Computed values

1. orthorhombic Cs₂AuAs (Cmcm, No. 63): PET-OMat-S (machine-learned potential) polycrystalline shear modulus in the Voigt-Reuss-Hill approximation 3.95 GPa, Young's modulus (Voigt–Reuss–Hill average) 10.79 GPa, Voigt-Reuss-Hill Poisson ratio ν_VRH 0.366, polycrystalline longitudinal elastic wave velocity v_l 1.804 km s⁻¹, transverse elastic wave velocity in the polycrystal 0.829 km s⁻¹, Debye temperature derived from elastic moduli 82.11 K
2. ReB3 (R-3m), -1.5% biaxial strain in the (0001) plane: PET-MAD-S 1.6 (machine-learned potential) atomic volume 9 Å^3/atom
3. cubic Cs₂TaBr₆ (Fm-3m, No. 225): DFT-LDA D(E) averaged from about 0.2 eV below to about 0.2 eV above E_F 1.092 states/eV per atom
4. rhombohedral BN, [1-100], [11-20] shear strain component = +4.5%: HSE06 hybrid DFT computed direct gap E_g,dir 6.107 eV [measured: BN (hexagonal (h-BN), P63/mmc): smallest direct gap = 6.45 eV (film, doped, 300 K, photocurrent excitation spectroscopy)]
5. orthorhombic MgGa₂Te₄ (Aem2, No. 39): r2SCAN meta-GGA strong-absorption edge at α = 10 × 10⁴ cm⁻¹ 2.249 eV, power reflection coefficient at 589 nm 31.13 %, optical constant n at 589 nm 3.481, optical constant k at λ = 589 nm 0.373, optical constant n at 193 nm 1.572, optical constant k at λ = 193 nm 2.241
6. NpCo2Ge2 (I4/mmm): r2SCAN meta-GGA (remark: doubtful: the cell isn't fully relaxed) computed E_g 0.0 eV
7. triclinic Sb₄As₂SeS₂ (P1, No. 1), chemically ordered, P1: DFT (PBEsol) ΔE_f -0.1 eV per atom
8. orthorhombic NiPdSn₈ (C222, No. 21): DFT (PBEsol) ΔE_f -0.2 eV per atom